DFT results

Calculations on IrGe in P2_13 with r2SCAN-L yield a formation energy of -0.10 eV per atom. As measured, IrGe (Pnma) has a formation enthalpy of -66.2 kJ/mol (by direct synthesis calorimetry).